Simulation summary

At the PET-MAD-S 1.6+D3(BJ) (machine-learned potential) level, C20H18N4 (space group P-1) shows a volume of 9.4 Å³ per atom. Measurements on it find a volume of 9.66 Å³/atom (110 K, diffraction).
According to PBEsol, Pd4Ag5 (space group C2/m) (+0.75% biaxial strain in the (001) plane) has a volume of 15.7 Å³ per atom.
At the r2SCAN level, Ti4Ir2Co (space group R-3m) shows a volume of 16.0 Å³ per atom.
At the PBEsol level, ZrNbGaC (space group P-6m2) (P-6m2 order with 0% unlike pairs) shows a volume of 15.3 Å³ per atom.